Calculated properties

Compound & Space group & Theory & Result & measured \\
\hline
LaNi$_2$O$_6$ & P$\bar{3}$1m & r2SCAN+U & formation energy -1.5 eV per atom & - \\
CsTlBr$_4$ & I4$_1$/a & r2SCAN+rVV10 & density 4.48 g/cm³; energy above competing phases 35 meV/atom; cohesive energy 2.60 eV/atom & - \\
K$_2$PtTe$_2$ & Immm & rev-vdW-DF2 & net magnetic moment 0.0 μB per atom & - \\
FeBaBO4 & Pnma, orthorhombic & a learned potential, on a structure that the potential relaxed and DFT didn't & volume by a learned potential, on a structure that it relaxed and DFT didn't 11.88 Å³ per atom; formation energy by a learned potential, on a structure that it relaxed and DFT didn't -2.488 eV per atom; energy above rivals by a learned potential, on a structure that it relaxed and DFT didn't 146 meV per atom & - \\
Sr$_4$Mn$_3$O$_9$ & Cm & r2SCAN+U & formation energy -2.6 eV per atom & - \\
BeO & P6$_3$mc & DD-RSH-CAM & computed band gap 11.7 eV & BeO (wurtzite, P63mc): band gap 10.6 eV \\
NaFe$_2$OF$_5$ & Pmc2$_1$ & r2SCAN+U & formation energy -2.5 eV per atom & - \\
ordered WTe$_{1.5}$S$_{0.5}$ & Pm & HSE06 & computed least direct gap 1.39 eV & - \\
K$_3$MoAsF$_5$ & P$\bar{1}$ & r2SCAN+U & computed band gap 1.0 eV & - \\
Si$_2$O$_3$(OH)$_2$·2H$_2$O & Pna2$_1$ & r2SCAN+rVV10 & density 1.65 g/cm³; energy above competing phases 29 meV/atom; cohesive energy 4.74 eV/atom & - \\
FeNbV$_2$O$_7$ & P$\bar{1}$ & r2SCAN+U & net magnetic moment 0.1 μB per atom & - \\
LiYTe$_2$ & P2$_1$/m & PBE & formation energy -1.3 eV per atom & - \\
CaSn(OH)6 & R3 & r2SCAN+rVV10 & net magnetic moment 0.0 μB per atom & - \\
Ni4MnO5 & I4/m & r2SCAN+rVV10 & formation energy -1.4 eV per atom & - \\
NaCuO$_2$ & R$\bar{3}$m & r²SCAN & volume 10 Å³ per atom & NaCuO2 (C2/m): volume 11.44 Å³/atom (diffraction) \\
CeRhSi & P2$_1$3 & r²SCAN & volume 21 Å³ per atom & - \\
SbAs$_7$ & P1 & AFQMC on cohesion (against r2SCAN+rVV10) & correction by AFQMC to the cohesive energy -0.09 eV per atom & - \\
KTlAg2S2 & P4/nmm & r²SCAN & volume 24 Å³ per atom & - \\
Rb3Cr4F12 & P1 & r2SCAN+U & net magnetic moment 0.8 μB per atom & - \\
CuBe$_3$ & P3m1 & PBE & volume 9 Å³ per atom & - \\
CaRh$_2$As$_2$ & I4/mmm & r²SCAN & bulk modulus 91 GPa & - \\
ArSi$_3$O$_6$ & R$\bar{3}$m & r²SCAN & net magnetic moment 0.0 μB per atom & - \\
VFeP$_2$ & Pmn2$_1$ & r²SCAN & density 5.46 g/cm³; cohesive energy 4.65 eV/atom; states at Fermi level 0.257 per eV per atom & - \\
Bi$_2$Sn$_2$Te$_5$ & P3m1 & r2SCAN+rVV10 & density 7.09 g/cm³; energy above competing phases 13 meV/atom; cohesive energy 2.99 eV/atom & - \\